Relaxed structures from a DFT study of Br on Si's site in MoSi2 (P6222)

They can include metastable forms and reference structures, such as a clean host or a free molecule. Learned potentials proposed many of the starting structures, and made any amorphous part.

A periodic cell (BrMo24Si47, charge +3), relaxed in DD-RSH-CAM with forces of up to 0.16 eV/Å left:
72
Lattice="0 -7.9397 -6.5772 0 -7.9397 6.5772 -9.1679 0 -6.5772" pbc="T T T"
Si -8.03 -8.607 -10.943
Mo -8.037 -9.932 -8.771
Si -5.715 -8.594 -8.765
Si -8.047 -7.281 -8.767
Mo -5.742 -5.952 -8.777
Si -8.008 -4.624 -8.77
Br -9.146 -14.571 -6.582
Si -6.795 -13.162 -6.576
Mo -4.573 -11.907 -6.569
Si -6.866 -10.603 -6.588
Si -4.588 -9.236 -6.583
Mo -6.879 -7.946 -6.58
Mo -2.292 -7.92 -6.586
Si -9.163 -6.653 -6.579
Si -4.585 -6.639 -6.582
Si -6.882 -5.267 -6.586
Mo -9.165 -3.95 -6.571
Si -6.865 -2.662 -6.581
Si -5.702 -15.236 -4.381
Mo -8.015 -13.898 -4.39
Si -5.735 -12.557 -4.369
Si -8.003 -11.267 -4.386
Si -3.42 -11.251 -4.385
Mo -5.727 -9.925 -4.393
Mo -1.163 -9.908 -4.388
Si -8.033 -8.627 -4.43
Si -3.47 -8.599 -4.381
Si -5.716 -7.291 -4.399
Mo -3.435 -5.96 -4.375
Mo -8.022 -5.947 -4.42
Si -5.747 -4.618 -4.39
Si -1.179 -4.618 -4.357
Si -7.999 -3.314 -4.39
Si -3.432 -3.311 -4.384
Mo -5.738 -1.982 -4.386
Si -1.216 -7.323 -4.243
Si -7.966 -7.328 -2.352
Si -3.48 -15.233 -2.2
Mo -1.152 -13.899 -2.206
Si -3.425 -12.558 -2.204
Si -5.751 -11.258 -2.194
Si -1.177 -11.263 -2.19
Mo -8.011 -9.915 -2.198
Mo -3.44 -9.928 -2.19
Si -5.692 -8.6 -2.196
Si -1.137 -8.623 -2.154
Si -3.462 -7.289 -2.182
Mo -5.744 -5.958 -2.2
Mo -1.15 -5.942 -2.167
Si -7.994 -4.615 -2.223
Si -3.415 -4.619 -2.182
Si -5.747 -3.324 -2.192
Si -1.179 -3.314 -2.187
Mo -3.438 -1.985 -2.196
Si -2.381 -13.18 -0.01
Mo -4.582 -11.905 0.004
Mo -0.001 -11.938 0.007
Si -2.283 -10.604 0.006
Si -4.583 -9.236 0.006
Si -0.008 -9.242 -0.006
Mo -6.87 -7.933 0.012
Mo -2.288 -7.947 0.008
Si -4.568 -6.64 0.002
Si -2.298 -5.266 0.006
Si -2.292 -2.664 0.001
Si -0.012 -1.421 -0.006
Mo -1.138 -9.922 2.19
Si -3.448 -8.591 2.194
Si -1.136 -7.278 2.188
Mo -3.439 -5.947 2.195
Si -1.164 -4.625 2.191
Si -1.134 -8.601 4.369

A periodic cell (BrMo24Si47, charge -2, net moment 1 μB), relaxed in DD-RSH-CAM with forces of up to 0.14 eV/Å left:
72
Lattice="0 -7.9397 -6.5772 0 -7.9397 6.5772 -9.1679 0 -6.5772" pbc="T T T"
Si -8.035 -8.596 -10.944
Mo -8.009 -9.927 -8.795
Si -5.699 -8.586 -8.775
Si -8.053 -7.327 -8.729
Mo -5.682 -5.939 -8.727
Si -7.976 -4.612 -8.734
Si -6.851 -13.169 -6.573
Mo -4.594 -11.901 -6.588
Si -6.871 -10.601 -6.585
Si -4.58 -9.232 -6.591
Mo -6.87 -7.955 -6.585
Mo -2.276 -7.921 -6.605
Si -9.166 -6.664 -6.573
Si -4.546 -6.641 -6.58
Si -6.867 -5.268 -6.582
Mo -9.167 -3.971 -6.57
Si -6.854 -2.671 -6.579
Br -9.146 -14.648 -6.484
Si -5.742 -15.212 -4.372
Si -5.757 -12.565 -4.366
Si -8.018 -11.285 -4.384
Si -3.439 -11.248 -4.396
Mo -5.726 -9.907 -4.391
Mo -1.165 -9.93 -4.397
Si -8.029 -8.621 -4.408
Si -3.451 -8.592 -4.405
Si -5.705 -7.285 -4.397
Mo -8 -5.957 -4.438
Mo -3.417 -5.946 -4.385
Si -5.745 -4.608 -4.388
Si -1.128 -4.632 -4.384
Si -7.997 -3.332 -4.379
Si -3.405 -3.315 -4.383
Mo -5.726 -1.984 -4.38
Mo -8.001 -13.905 -4.164
Si -1.153 -7.322 -4.221
Mo -1.196 -13.859 -2.348
Si -8.032 -7.306 -2.304
Si -3.447 -15.203 -2.227
Si -3.441 -12.555 -2.215
Si -1.194 -11.259 -2.216
Si -5.751 -11.243 -2.198
Mo -8.029 -9.946 -2.201
Mo -3.46 -9.913 -2.205
Si -5.709 -8.598 -2.2
Si -3.461 -7.284 -2.187
Mo -5.725 -5.948 -2.22
Si -8.03 -4.65 -2.205
Si -3.423 -4.618 -2.193
Si -5.766 -3.323 -2.195
Si -1.172 -3.329 -2.196
Mo -3.442 -1.983 -2.189
Si -1.133 -8.634 -2.148
Mo -1.193 -5.957 -2.129
Mo -0.029 -11.819 -0.062
Si -2.307 -13.156 -0.035
Mo -4.578 -11.888 0.017
Si -2.289 -10.586 -0.011
Si -0.006 -9.281 0.001
Si -4.592 -9.239 0
Mo -6.828 -7.971 -0.038
Mo -2.291 -7.966 0.017
Si -4.598 -6.652 -0.008
Si -2.317 -5.26 0.003
Si -2.292 -2.666 -0.011
Si 0 -1.424 -0.004
Mo -3.483 -5.936 2.146
Mo -1.154 -9.92 2.216
Si -3.47 -8.587 2.195
Si -1.129 -7.307 2.175
Si -1.201 -4.612 2.166
Si -1.096 -8.577 4.386

A periodic cell (BrMo24Si47, net moment 1 μB), relaxed in DD-RSH-CAM with forces of up to 0.15 eV/Å left:
72
Lattice="0 -7.9397 -6.5772 0 -7.9397 6.5772 -9.1679 0 -6.5772" pbc="T T T"
Si -8.051 -8.567 -10.967
Mo -8.014 -9.913 -8.789
Si -5.707 -8.588 -8.765
Si -8.053 -7.297 -8.747
Mo -5.698 -5.947 -8.735
Si -7.976 -4.614 -8.742
Mo -9.159 -11.852 -6.556
Mo -4.587 -11.904 -6.569
Si -6.864 -10.594 -6.576
Si -4.586 -9.234 -6.576
Mo -6.87 -7.943 -6.576
Mo -2.288 -7.941 -6.594
Si -9.159 -6.657 -6.566
Si -4.564 -6.64 -6.567
Si -6.872 -5.266 -6.574
Mo -9.162 -3.968 -6.562
Mo -4.579 -3.951 -6.551
Si -6.856 -2.662 -6.571
Si -6.845 -13.175 -6.547
Si -5.723 -15.211 -4.357
Si -5.732 -12.554 -4.353
Si -7.992 -11.26 -4.364
Si -3.424 -11.246 -4.379
Mo -5.713 -9.912 -4.379
Mo -1.153 -9.928 -4.384
Si -8.034 -8.624 -4.424
Si -3.445 -8.594 -4.382
Si -5.705 -7.287 -4.385
Mo -8.008 -5.952 -4.414
Mo -3.425 -5.948 -4.371
Si -1.142 -4.651 -4.362
Si -5.743 -4.606 -4.378
Si -7.997 -3.311 -4.379
Si -3.414 -3.313 -4.37
Mo -5.727 -1.972 -4.377
Si -1.157 -7.295 -4.254
Mo -7.991 -13.848 -4.247
Si -7.968 -7.339 -2.337
Si -3.471 -15.229 -2.2
Mo -1.166 -13.906 -2.248
Si -3.424 -12.558 -2.195
Si -1.17 -11.256 -2.184
Si -5.745 -11.248 -2.181
Mo -8.02 -9.934 -2.193
Mo -3.442 -9.924 -2.181
Si -5.69 -8.602 -2.18
Si -1.128 -8.614 -2.159
Si -3.458 -7.284 -2.174
Mo -5.73 -5.947 -2.202
Si -7.993 -4.606 -2.193
Si -3.416 -4.618 -2.176
Si -5.753 -3.313 -2.185
Si -1.171 -3.332 -2.189
Mo -3.438 -1.986 -2.182
Mo -1.17 -5.951 -2.136
Br -0.048 -14.617 -0.093
Si -2.346 -13.153 0.005
Si -2.282 -10.589 0.012
Si -0.003 -9.263 -0.006
Si -4.59 -9.231 0.016
Mo -2.286 -7.954 0.019
Mo -6.851 -7.942 -0.003
Si -4.582 -6.638 0.01
Si -2.303 -5.267 0.016
Si -2.291 -2.672 0.004
Si -0.003 -1.423 0.008
Mo -1.147 -9.922 2.206
Si -3.455 -8.587 2.201
Si -1.128 -7.298 2.192
Mo -3.444 -5.941 2.188
Si -1.163 -4.617 2.192
Si -1.111 -8.62 4.375

A periodic cell (BrMo24Si47, charge +1, net moment 2 μB), relaxed in DD-RSH-CAM:
72
Lattice="0 -7.9397 -6.5772 0 -7.9397 6.5772 -9.1679 0 -6.5772" pbc="T T T"
Si -8.044 -8.588 -10.958
Mo -8.029 -9.928 -8.778
Si -5.711 -8.591 -8.77
Si -8.053 -7.295 -8.758
Mo -5.721 -5.95 -8.756
Si -7.993 -4.62 -8.76
Si -6.817 -13.174 -6.566
Mo -9.163 -11.905 -6.561
Mo -4.583 -11.905 -6.578
Si -6.864 -10.603 -6.586
Si -4.585 -9.235 -6.585
Mo -6.876 -7.946 -6.583
Mo -2.294 -7.932 -6.593
Si -9.163 -6.657 -6.575
Si -4.573 -6.641 -6.58
Si -6.879 -5.268 -6.584
Mo -9.165 -3.96 -6.569
Mo -4.582 -3.959 -6.563
Si -6.863 -2.665 -6.579
Si -5.721 -15.222 -4.374
Si -5.736 -12.558 -4.365
Si -7.996 -11.265 -4.378
Si -3.425 -11.251 -4.388
Mo -5.72 -9.921 -4.393
Mo -1.158 -9.921 -4.39
Si -8.03 -8.626 -4.425
Si -3.457 -8.598 -4.387
Si -5.71 -7.291 -4.396
Mo -8.012 -5.951 -4.425
Mo -3.43 -5.955 -4.375
Si -5.747 -4.614 -4.388
Si -1.163 -4.635 -4.36
Si -8.002 -3.316 -4.386
Si -3.424 -3.314 -4.381
Mo -5.736 -1.979 -4.384
Mo -8.008 -13.878 -4.307
Si -1.185 -7.312 -4.25
Mo -1.171 -13.899 -2.263
Si -7.982 -7.331 -2.342
Si -3.471 -15.228 -2.21
Si -3.43 -12.558 -2.207
Si -5.75 -11.253 -2.191
Si -1.179 -11.266 -2.191
Mo -8.019 -9.936 -2.2
Mo -3.447 -9.926 -2.189
Si -5.697 -8.602 -2.191
Si -1.136 -8.623 -2.16
Si -3.462 -7.288 -2.182
Mo -5.736 -5.951 -2.211
Mo -1.163 -5.947 -2.15
Si -7.999 -4.619 -2.209
Si -3.416 -4.617 -2.184
Si -5.755 -3.322 -2.193
Si -1.174 -3.32 -2.192
Mo -3.438 -1.986 -2.196
Br -0.011 -14.569 -0.034
Si -2.364 -13.174 -0.014
Si -2.285 -10.601 0.003
Si -4.592 -9.237 0.006
Si -0.007 -9.249 -0.008
Mo -2.29 -7.954 0.01
Mo -6.857 -7.945 -0.003
Si -4.579 -6.642 -0.001
Si -2.304 -5.266 0.006
Si -2.292 -2.666 -0.002
Si -0.007 -1.415 -0.006
Mo -1.145 -9.923 2.189
Si -3.456 -8.589 2.193
Si -1.134 -7.294 2.185
Mo -3.45 -5.942 2.179
Si -1.173 -4.622 2.184
Si -1.116 -8.604 4.374

A periodic cell (BrMo24Si47, charge +1), relaxed in DD-RSH-CAM with forces of up to 0.13 eV/Å left:
72
Lattice="0 -7.9397 -6.5772 0 -7.9397 6.5772 -9.1679 0 -6.5772" pbc="T T T"
Si -8.057 -8.569 -10.964
Mo -8.016 -9.908 -8.806
Si -5.715 -8.596 -8.768
Si -8.051 -7.298 -8.753
Mo -5.7 -5.948 -8.745
Si -7.974 -4.62 -8.747
Si -6.865 -13.168 -6.551
Mo -4.591 -11.908 -6.573
Si -6.873 -10.591 -6.581
Si -4.59 -9.236 -6.58
Mo -6.875 -7.94 -6.579
Mo -2.283 -7.948 -6.593
Si -9.162 -6.656 -6.577
Si -4.569 -6.636 -6.571
Si -6.875 -5.27 -6.58
Mo -9.166 -3.977 -6.574
Mo -4.584 -3.953 -6.563
Si -6.861 -2.669 -6.576
Si -8.045 -8.638 -4.453
Si -5.716 -15.218 -4.355
Si -5.736 -12.553 -4.363
Si -8 -11.266 -4.368
Si -3.425 -11.249 -4.386
Mo -5.718 -9.911 -4.387
Mo -1.162 -9.93 -4.396
Si -3.451 -8.592 -4.384
Si -5.712 -7.289 -4.396
Mo -8.022 -5.95 -4.412
Mo -3.433 -5.951 -4.382
Si -1.133 -4.663 -4.385
Si -5.743 -4.61 -4.385
Si -8.001 -3.311 -4.389
Si -3.419 -3.316 -4.381
Mo -5.73 -1.977 -4.396
Mo -7.983 -13.851 -4.265
Si -1.15 -7.289 -4.271
Si -7.94 -7.355 -2.374
Si -3.48 -15.232 -2.195
Mo -1.17 -13.905 -2.214
Si -3.426 -12.564 -2.198
Si -5.746 -11.249 -2.191
Si -1.182 -11.242 -2.194
Mo -8.012 -9.91 -2.192
Mo -3.449 -9.922 -2.191
Si -5.687 -8.601 -2.189
Si -1.134 -8.603 -2.171
Si -3.463 -7.283 -2.183
Mo -5.747 -5.956 -2.204
Si -7.992 -4.596 -2.201
Si -3.422 -4.625 -2.183
Si -5.756 -3.311 -2.191
Si -1.183 -3.344 -2.202
Mo -3.446 -1.991 -2.189
Mo -1.172 -5.952 -2.15
Br -0.036 -14.699 -0.151
Si -2.344 -13.143 0.006
Mo -0.007 -11.827 -0.009
Si -2.29 -10.587 0.005
Si -0.015 -9.276 -0.023
Si -4.586 -9.232 0.013
Mo -2.294 -7.952 0.013
Mo -6.89 -7.923 0.012
Si -4.59 -6.633 0.005
Si -2.31 -5.274 0.01
Si -2.298 -2.682 -0.007
Si -0.015 -1.451 0.002
Mo -1.147 -9.925 2.204
Si -3.455 -8.591 2.197
Si -1.137 -7.289 2.184
Mo -3.439 -5.953 2.186
Si -1.157 -4.622 2.191
Si -1.138 -8.635 4.349

A periodic cell (BrMo24Si47, charge -3, net moment 2 μB), relaxed in DD-RSH-CAM:
72
Lattice="0 -7.9397 -6.5772 0 -7.9397 6.5772 -9.1679 0 -6.5772" pbc="T T T"
Si -8.03 -8.594 -10.952
Mo -7.997 -9.922 -8.796
Si -5.691 -8.588 -8.773
Si -8.05 -7.326 -8.734
Mo -5.684 -5.939 -8.73
Si -7.983 -4.613 -8.737
Si -6.843 -13.157 -6.574
Mo -4.585 -11.897 -6.585
Si -6.869 -10.595 -6.585
Si -4.573 -9.233 -6.589
Mo -6.872 -7.956 -6.585
Si -9.166 -6.664 -6.577
Si -4.555 -6.646 -6.579
Si -6.867 -5.266 -6.585
Si -6.855 -2.669 -6.583
Br -9.078 -14.611 -6.507
Mo -2.342 -7.962 -6.527
Si -5.738 -15.214 -4.373
Si -5.755 -12.566 -4.364
Si -8.02 -11.282 -4.385
Si -3.438 -11.251 -4.397
Mo -5.739 -9.911 -4.387
Mo -1.142 -9.943 -4.386
Si -8.035 -8.624 -4.411
Si -3.465 -8.6 -4.389
Si -5.714 -7.287 -4.397
Mo -7.991 -5.958 -4.445
Mo -3.44 -5.94 -4.376
Si -5.74 -4.611 -4.388
Si -1.133 -4.632 -4.388
Si -7.996 -3.33 -4.381
Si -3.409 -3.315 -4.384
Mo -5.723 -1.986 -4.381
Si -1.157 -7.323 -4.253
Mo -8.002 -13.902 -4.174
Mo -1.19 -13.852 -2.376
Si -8.036 -7.31 -2.315
Si -3.425 -15.193 -2.196
Si -3.43 -12.56 -2.214
Si -1.193 -11.259 -2.213
Si -5.752 -11.242 -2.198
Mo -8.038 -9.946 -2.202
Mo -3.461 -9.911 -2.208
Si -5.71 -8.602 -2.195
Si -1.128 -8.626 -2.162
Si -3.466 -7.287 -2.189
Mo -5.731 -5.952 -2.215
Si -8.024 -4.643 -2.21
Si -3.422 -4.616 -2.192
Si -5.767 -3.321 -2.196
Si -1.176 -3.324 -2.195
Mo -3.442 -1.987 -2.199
Mo -1.191 -5.959 -2.138
Mo -0.03 -11.806 -0.054
Si -2.308 -13.176 -0.032
Mo -4.582 -11.894 0.01
Si -2.29 -10.589 -0.012
Si -0.01 -9.279 -0.004
Si -4.589 -9.248 0
Mo -6.821 -7.985 -0.034
Mo -2.29 -7.968 0.013
Si -4.595 -6.655 -0.007
Si -2.315 -5.26 0
Mo -0.001 -3.971 0.005
Si -2.295 -2.663 -0.005
Si -0.011 -1.411 0.001
Mo -3.482 -5.937 2.143
Mo -1.16 -9.917 2.217
Si -3.471 -8.581 2.201
Si -1.128 -7.312 2.173
Si -1.193 -4.607 2.163
Si -1.115 -8.568 4.407
